First-principles data

## Li2ZnCl4 in I-42m
r²SCAN results
E_form: -1.77 eV atom⁻¹

## SrAcH5 in I4_1md
r²SCAN results
E_form: -0.66 eV atom⁻¹

## layered LiRhO2
r²SCAN results
E_form: -1.43 eV atom⁻¹

## TaNbC2 in R-3m
r²SCAN results
E_form: -0.67 eV atom⁻¹

## YMgSi4N7 in P6_3
PBEsol results
E_form: -1.22 eV atom⁻¹

## Be71Cd in P-62m
r²SCAN results
E_form: 0.04 eV atom⁻¹

## Ba3Sr2Nb4O15 in P-3m1
r²SCAN results
E_form: -3.21 eV atom⁻¹

## ErOs3B2 in P6/mmm
r²SCAN results
E_form: -0.39 eV atom⁻¹

## lead metatantalate in P-31m
r²SCAN results
E_form: -2.74 eV atom⁻¹

## Ac2RuAl in Pmmn
r2SCAN+rVV10 results
E_form: -0.27 eV atom⁻¹

## ErPt in Pnma
r²SCAN results
E_form: -1.44 eV atom⁻¹
experimental value: formation enthalpy -237 kJ/mol (powder, direct synthesis calorimetry)

## Te3I in C2/m
rev-vdW-DF2 results
E_form: 0.04 eV atom⁻¹

## Ti5Nb5Ge6 in P-6
r²SCAN results
E_form: -0.61 eV atom⁻¹

## HgTaSeS in P3m1
r2SCAN+rVV10 results
E_form: -0.79 eV atom⁻¹

## KCuSc2S4 in R3m
r²SCAN results
E_form: -1.75 eV atom⁻¹

## KY2Ga6 in P6/mmm
PBE results
E_form: -0.46 eV atom⁻¹

## beta-GaAlO3
r2SCAN+rVV10 results
E_form: -2.75 eV atom⁻¹

## Mg3AlP3 in P6_3mc
r²SCAN results
E_form: -0.67 eV atom⁻¹

## Ba2NiP in Amm2
r²SCAN results
E_form: -0.66 eV atom⁻¹

## 2H-carborundum in P6_3mc
r2SCAN+rVV10 results
E_form: -0.32 eV atom⁻¹
experimental value: SiC (phase not stated): formation enthalpy -65.3 kJ/mol (298 K)

## La3Rh2Cu2Zn4 in Immm
r²SCAN results
E_form: -0.46 eV atom⁻¹

## PtZn in Pm-3m
PBE results
E_form: -0.51 eV atom⁻¹

## Sr2La7In3N3 in Cmmm
PBE results
E_form: -0.80 eV atom⁻¹

## TlPb2Cl2F5 in R3m
r2SCAN+rVV10 results
E_form: -1.93 eV atom⁻¹